crystal  symmetry  case  experiment  theory  remark  result
Co₅Zr  Cmmm  -  -  LDA (VWN)  -  density of states within about 0.2 eV of the Fermi level 0.960 states/eV per atom; spin polarisation near the Fermi level -43.91 %; largest spin moment on one atom 1.304 μB
CuMn₂Si  F4̄3m  -  -  SevenNet-l3i5 (machine-learned potential)  -  formation energy -0.06 eV/atom
PtHf₂Si₂  Immm  -  -  PET-OMat-S (machine-learned potential)  -  shear modulus (Hill average) 84.72 GPa; Young's modulus (Hill average) 216.4 GPa; Poisson's ratio (Hill average) 0.277; longitudinal speed of sound in a polycrystal 4.764 km/s; transverse speed of sound in a polycrystal 2.646 km/s; elastic Debye temperature 343.3 K
HfCaN₂  Pmmn  -  -  BLYP  without LO-TO splitting  highest zone-center phonon frequency 736 cm-1
Sn5S2SeTe2  R-3m  at 2 GPa  -  HSE  -  calculated band gap 0.00 eV
Sr2In2Bi  Cmmm  -  -  MACE-MPA-0 (machine-learned potential)  doubtful: it relaxed to a cell whose proportions differ from the given one's by over 8%; without LO-TO splitting  highest zone-center phonon frequency 147 cm-1
Al₂CoSr  Cmcm  -  -  MACE-MPA-0 (machine-learned potential)  -  shear modulus (Hill average) 37.06 GPa; Young's modulus (Hill average) 91.17 GPa; Poisson's ratio (Hill average) 0.230; longitudinal speed of sound in a polycrystal 5.130 km/s; transverse speed of sound in a polycrystal 3.037 km/s; elastic Debye temperature 364.7 K
ZnCs₂ClI₃  Immm  -  -  GGA-PBEsol  -  lowest optical phonon at the zone centre (negative if imaginary) -100.1 cm⁻¹
N-Nb₂O₅  C2/m  under biaxial strain of +2% in the (001) plane  unstrained Nb2O5 (C2/c): volume 11.91 Å³/atom (diffraction)  HISS  -  volume 14.3 Å³/atom
wolframite-type ScTaO4  P2/c  -  -  DD-r2SCANH  -  calculated band gap 6.39 eV
In₂AgSn₂Co₃  R3m  -  -  HSE  doubtful: the cell isn't fully relaxed  formation energy 0.12 eV/atom
W₂Zr₂N₃  C2/m  -0.8% [100] uniaxial strain  -  HISS  -  density of states within about 0.2 eV of the Fermi level 0.169 states/eV per atom; energy relative to the unstrained cell 0.846 meV/atom; uniaxial stress, positive in tension -2.922 GPa
Ni₂CoPdSi₈  R3̄m  P = 6 GPa  -  r²SCAN  -  volume 13.1 Å³/atom
MnMoWV  P4₂/mmc  +0.5% [001] uniaxial strain  -  r²SCAN  -  mean transverse strain -0.118 %
C₅FeO₅  C2/c  -  -  LAK  -  mean electron effective mass 3.59 m_e
CuPt₂Co  P4/mmm  -  -  HSE  doubtful: it includes the strain energy of another functional's geometry  formation energy -0.38 eV/atom